Crystal; Symmetry; System; Functional; Remark; Result; experiment
Mg4Cd3S4Se3; R3m; -; GGA-PBEsol; -; formation enthalpy -1.00 eV/atom; -
ordered Hg0.5Zn0.5Se; P3m1; +2% biaxial strain in the (0001) plane; Stillinger-Weber (force field); -; average volume per atom 25.8 A^3/atom; -
ordered Al2P0.5Sb0.5Bi; Pmm2; -; GW (G0W0 from PBE); -; calculated E_g (direct) 0.755 eV; -
Zr3TiSnAl3; Pm; -; PET-OMat-S (machine-learned potential); without LO-TO splitting; maximum zone-center phonon frequency (no LO-TO splitting) 310 cm^-1; -
antiperovskite Rb3AuO; Pm-3m; -; SCAN; -; average volume per atom 33.2 A^3/atom; volume = 33.29 Å³/atom (diffraction)
triclinic V2NiO6; -; -; vdW-DF-C09; -; net magnetic moment μ 0.22 μB/atom; -
Ti2SnO6 (titanium tin oxide); C2; +1% biaxial strain in the (001) plane; r²SCAN; -; conduction-band effective mass 1.89 m₀; -
SbP; -; 2D slab, +1.5% biaxial strain in its plane; revPBE+SOC; -; calculated band-gap energy 0.36 eV; -
CdFeTe2 (cadmium iron telluride); P-4m2; +1% biaxial strain in the (001) plane; MACE-MPA-0 (machine-learned potential); -; average volume per atom 32.6 A^3/atom; -
Hf3VN4; Imm2; -; LDA; -; formation enthalpy -1.90 eV/atom; -
AlB3N4; Imm2; at 4.5 GPa; r2SCAN+D3(BJ); -; calculated E_g (direct) 3.159 eV; -
ordered Sc0.5In0.5N; R-3m; -; GGA-PBE; -; "lattice parameter a 3.272 Å; lattice constant c 31.79 Å; density 6.348 g/cm³; avg. NN distance r_NN 2.293 Å; minimum first-shell distance around Sc 2.261 Å; d_max from Sc to its first coordination shell 2.292 Å"; -